First-principles data

Calculations on rhombohedral Lu6MoO12 (temperature: 900, bands: hse06, carriers: electrons, doping: 19) with phonons at Γ and the response to a field (r2SCAN) yield a DC dielectric constant specified in the AMSET settings of 30.1 and an effective PO phonon energy ħω_PO of 63 meV.
Calculations on zinc-blende MnN (F-43m) with PBEsol yield a shear elastic modulus of 33 GPa and an E of 97 GPa.
Calculations on Zn2TiON2 (P63mc) with HSE06 yield a calculated direct band gap of 3.82 eV.
In experiments on Sc3SnB (Pm-3m), the volume is 19.10 Å³/atom (diffraction). With r2SCAN+rVV10, we obtain for Sc3SnB (Pm-3m) a volume of 19.9 Å³ per atom.